Crystal & Space group & Case & lab value & Functional & Remark & Result \\
\hline
magnesium tetraboride & Pnma & - & - & r2SCAN-L & - & calculated width of the largest electronic gap close to E$_F$ 0.459 eV; calculated energy of the lowest unoccupied state relative to the highest occupied state 0.459 eV \\
Sc5In2GaN8 & Cm & - & - & PBE0 & - & calculated width of the largest electronic gap close to E$_F$ 3.023 eV; calculated energy of the lowest unoccupied state relative to the highest occupied state 3.023 eV \\
rhombohedral BaTiO3 & R3m & Cr substituting for Ti, 1 in 9 & undoped BaTiO3 (perovskite, P4mm): band gap = 3.22 eV & DFT-PBEsol & doubtful & calculated width of the largest electronic gap close to E$_F$ 1.012 eV \\
Ca$_3$SiO & Imma & Cd$_{Ca}$ defect (11-fold site), x_Cd = 16.7% & undoped Ca3SiO (Imma): band gap = 0.87 eV (powder, diffuse reflectance) & hybrid DFT (HSE06) & - & calculated width of the largest electronic gap close to E$_F$ 0.479 eV; calculated energy of the lowest unoccupied state relative to the highest occupied state 0.479 eV \\
AgBiTe2 & R-3m & neutral Te vacancy, 28-atom cell & undoped AgBiTe2 (rocksalt (B1), Fm-3m): band gap = 0.3 eV & DFT (r2SCAN) & - & calculated width of the largest electronic gap close to E$_F$ 0.214 eV; calculated energy of the lowest unoccupied state relative to the highest occupied state 0.214 eV \\
Hf2ZrS4Se2 & - & sheet & - & HSE12 & - & calculated width of the largest electronic gap close to E$_F$ 2.009 eV; calculated energy of the lowest unoccupied state relative to the highest occupied state 2.009 eV \\
Pb$_7$STe$_6$ & P-1 & Vac$_{Pb}^{0}$ defect (site 2 of 4), 28-site supercell & - & hybrid DFT (HSE06) & - & calculated width of the largest electronic gap close to E$_F$ 1.109 eV; calculated energy of the lowest unoccupied state relative to the highest occupied state 0.000 eV \\
Li$_2$CrO$_2$F & P-3m1 & O$_{i}^{0}$ defect, 24-site supercell & - & hybrid DFT (HSE06) & not the ground state & calculated width of the largest electronic gap close to E$_F$ 4.210 eV; calculated energy of the lowest unoccupied state relative to the highest occupied state 4.210 eV; total spin moment m$_s$ of the cell 12 μ_B; max. atomic spin moment m$_s$ 2.601 μ_B \\
Pb$_3$HfZr$_2$O$_9$ & P3m1 & - & - & hybrid DFT (HSE06) & - & calculated width of the largest electronic gap close to E$_F$ 4.199 eV; calculated energy of the lowest unoccupied state relative to the highest occupied state 4.199 eV \\
Ga$_2$AlNP$_2$ & I-4m2 & - & - & HISS & - & calculated width of the largest electronic gap close to E$_F$ 1.930 eV; calculated energy of the lowest unoccupied state relative to the highest occupied state 1.930 eV \\
wurtz-stannite copper zinc silicon sulfide & - & Ge$_{Si}$ defect, sublattice concentration 1/4 & undoped Cu2ZnSiS4 (wurtz-stannite, Pmn21): band gap = 2.99 eV (indirect, E perpendicular to c, extrapolated to 0 K) & GW (G0W0 from HSE06) & - & calculated width of the largest electronic gap close to E$_F$ 2.428 eV; calculated energy of the lowest unoccupied state relative to the highest occupied state 2.428 eV \\
Cs2US4 & I4/mmm & vanadium substitutional on U, 1 out of 5 & - & M05 & doubtful & calculated width of the largest electronic gap close to E$_F$ 1.437 eV; calculated energy of the lowest unoccupied state relative to the highest occupied state 1.437 eV \\
RaCdSbF & P4/nmm & - & - & hybrid DFT (HSE06) & - & calculated width of the largest electronic gap close to E$_F$ 0.720 eV; calculated energy of the lowest unoccupied state relative to the highest occupied state 0.720 eV \\
CsLiMnTe$_2$ & I-4m2 & Cr$_{Mn}$ defect, sublattice concentration 1/5 & - & DFT (r2SCAN) & not the ground state & calculated width of the largest electronic gap close to E$_F$ 0.794 eV; calculated energy of the lowest unoccupied state relative to the highest occupied state 0.276 eV \\
In$_4$GaAlAs$_6$ & C222 & Sn$_{In}$ defect (site 1 of 2), sublattice concentration 1/8 & - & hybrid DFT (HSE06) & - & calculated width of the largest electronic gap close to E$_F$ 0.485 eV; calculated energy of the lowest unoccupied state relative to the highest occupied state 0.000 eV \\
Ca3AsClBr2 & P4/mmm & Sb substituting for As, 1 in 4 & - & DFT (r2SCAN) & - & calculated width of the largest electronic gap close to E$_F$ 2.002 eV; calculated energy of the lowest unoccupied state relative to the highest occupied state 2.002 eV \\